We ran DFT-HSE06 on MgCdZnTe3 (P6_3mc, No. 186) and found that its average volume per atom is 32.6 Å³/atom.
When Y2Pt2In (P4/mbm, No. 127) is calculated with PBEsol+D3(BJ)+SOC (remark: doubtful), the electronic DOS in a window of about ±0.2 eV centered on the Fermi energy is 0.557 states/eV per atom.
We ran MACE-MPA-0 (machine-learned potential) on Cu6Pd2Sn3Sb (Pmm2, No. 25) and found that its average volume per atom is 17.8 Å³/atom.
We ran r2SCAN+D3(BJ) on beta-InSe (P63/mmc) (+2.4% shear strain between [1-100] and [11-20]) and found that its calculated direct band gap is 0.859 eV. Experimentally, unstrained InSe (P63/mmc) has a band gap of 1.34 eV (12 K, photoluminescence).
We ran DFT-r2SCAN on W4IrPt3 (Fmm2, No. 42) (uniaxial [010] strain of +0.8%) and found that its average volume per atom is 15.3 Å³/atom.
We ran DD-RSH-CAM on PbZn2O3 (Immm, No. 71) and found that its calculated band gap is 3.11 eV.
When Ni5Sn (Cmmm) (+2% biaxial strain in the (001) plane) is calculated with PET-OMat-S (machine-learned potential), the average volume per atom is 12.4 Å³/atom.
When Cd4TaNbO9 (P3c1, No. 158) is calculated with PET-OMat-S (machine-learned potential), the bulk modulus K is 129 GPa.